DFT results

When In3AuSr4 [Pmm2, no. 25] is calculated with SevenNet-0 (machine-learned potential) (remark: without LO-TO splitting), the highest zone-center phonon frequency is 102 cm-1. We ran PET-OMat-S+D3(BJ) (machine-learned potential) on Ti3PtS8 [R-3m] (remark: without LO-TO splitting) and found that its highest zone-center phonon frequency is 382 cm-1. When Si4CSn3 [Pmm2, no. 25] (ε_biax = +1% in the (001) plane) is calculated with r2SCAN, the lattice constant a is 3.972 Å, the lattice constant b is 8.070 Å, the lattice constant c is 5.542 Å, the density is 4.491 g/cm³, the mean distance to the nearest neighbour is 2.266 Å and the shortest distance from Si to its first shell of neighbours is 1.923 Å. Experimentally, TeO2 (α, P41212) has an optical gap of 3.75 eV. We ran HSE06+D3(BJ) on tellurium dioxide [P-42_1m, no. 113] and found that its computed band gap is 3.88 eV. When W3CrC2N2 [P3m1, no. 156] is calculated with PBEsol, the computed band gap is 0.00 eV. When PdNiSi2 [P4mm, no. 99] is calculated with r2SCAN, the reflectance at 589 nm is 51.95 %, the refractive index at 589 nm is 3.478, the extinction coefficient at 589 nm is 2.983, the refractive index at 193 nm is 1.669 and the extinction coefficient at 193 nm is 2.349. We ran MACE-MPA-0+D3(BJ) (machine-learned potential) on C16H12O2S9 [P-1, no. 2] and found that its formation energy is -0.13 eV/atom. We ran PBEsol on ZnMgPb2S4 [Pm, no. 6] and found that its lowest optical phonon at the zone centre (negative if imaginary) is 22.59 cm⁻¹, its mean electronic relative permittivity is 6.561 and its long-wavelength refractive index (mean over directions) is 2.561. We ran PET-OMat-S (machine-learned potential) on ZnNi3La2Sb4 [P-4m2, no. 115] and found that its lowest optical phonon at the zone centre (negative if imaginary) is -49.24 cm⁻¹. Experiment gives TaC (Fm-3m) a volume of 11.04 Å³/atom (diffraction). When WC-type tantalum carbide [P-6m2, no. 187] is calculated with OFR2, the volume is 11.5 Å³/atom. When ordered AlP0.25As0.75 [Amm2, no. 38] is calculated with PET-OMAD-S (machine-learned potential), the bulk modulus is 71 GPa. When manganese(II) nitride [I4/mmm, no. 139] (-1.5% [001] uniaxial strain) is calculated with r2SCAN (remark: not the ground state), the net magnetic moment is 1.74 μB/atom. Experiment gives unstrained SiC (α, P63mc) a hole mass of 1 m_e (weighted average). We ran HSE06 on 87R-SiC [R3m] (+2.4% biaxial strain in the (0001) plane, other dimensions held) (remark: doubtful: the result may have an error that comes from the set-up or the analysis) and found that its hole mass (harmonic mean over directions) is 0.558 m_e. We ran PBEsol on InCd2SbO6 [R3, no. 146] (remark: without LO-TO splitting) and found that its highest zone-center phonon frequency is 681 cm-1. When cobalt disilicide [Pnnm, no. 58] is calculated with r2SCAN, the density of states within about 0.2 eV of the Fermi level is 0.325 states/eV per atom and the energy relative to the I4/mcm structure is 132.1 meV/atom. Measurements on SnWO4 (Pnna) find a volume of 13.65 Å³/atom (diffraction). When SnWO4 [Pnna, no. 52] is calculated with r2SCAN, the volume is 13.8 Å³/atom.